| formula | symmetry | case | observed | functional | result |
|---|---|---|---|---|---|
| wurtzite MgO | P63mc | - | MgO (Fm-3m): band gap 7.7 eV (approximate) | GW (G0W0@PBEsol) | theoretical smallest direct gap 5.686 eV |
| Ti2CN | P4/mmm | with the lattice vectors of Zr2CN | - | DFT-PBEsol | elastic Debye temperature 657.4 K |
| wurtzite silicon carbide | - | under 5 GPa | SiC (2H (wurtzite), P63mc) at ambient pressure: a = 3.08, c = 5.05 Å; SiC (2H wurtzite, P63mc) at ambient pressure: density 3.2 g/cm³ (single crystal, X-ray density, X-ray diffraction) | DFT-PBEsol | lattice constant a 3.054 Å; lattice constant c 5.010 Å; density 3.291 g/cm³; mean distance to the nearest neighbour 1.870 Å; shortest distance from Si to its first shell of neighbours 1.870 Å; longest distance from Si to its first shell of neighbours 1.883 Å |
| TiPdSi | P4/nmm | - | - | MACE-MPA-0 (machine-learned potential) | formation energy -0.4 eV/atom |
| Zn2HgSSe2 | I-4m2 | - | - | HSE06@PBE | theoretical smallest direct gap 1.380 eV |
| Nb2WCN2 | P3m1 | - | - | DFT-r2SCAN | resistivity times mean free path, ρλ (in the basal plane) 46.64 10⁻¹⁶ Ω m²; resistivity times mean free path, ρλ (along c) 75.27 10⁻¹⁶ Ω m²; Poisson's ratio (Hill average) 0.224; longitudinal speed of sound in a polycrystal 7.918 km/s; transverse speed of sound in a polycrystal 4.725 km/s; elastic Debye temperature 705.5 K |
| Be2SeS | P-4m2 | - | - | DFT-PBEsol | highest zone-centre vibration of the computed cell 643.0 cm⁻¹; energy of mixing from BeSe and BeS in the F-43m structure 14.90 meV/atom |
| dibarium nitride | R-3m | - | - | DFT-PBE | density of states within about 0.2 eV of the Fermi level 0.614 states/eV per atom; mean Fermi velocity 2.806 10⁵ m/s |
| CdZnSe2 | P-4m2 | under 2 GPa | CdZnSe2 (alloy, F-43m) at ambient pressure: band gap 2.1 eV (experimental value quoted from Adachi's 2009 compilation) | DFT-PBEsol | theoretical band gap 0.8 eV |
| rutile-type ruthenium dioxide | - | +0.5% [110] uniaxial strain | - | DFT-PBEsol | mean transverse strain -0.079 % |
| AlB2-type yttrium diboride | P6/mmm | - | volume 11.98 Å³/atom (diffraction) | DFT-r2SCAN | volume 12 Å³/atom |
| anti-La2O3-type Mg3Sb2 | - | +3% biaxial strain in (0001), no Poisson relaxation | unstrained Mg3Sb2 (α, P-3m1): band gap 0.82 eV (298 K) | LAK | theoretical band gap 0.2 eV |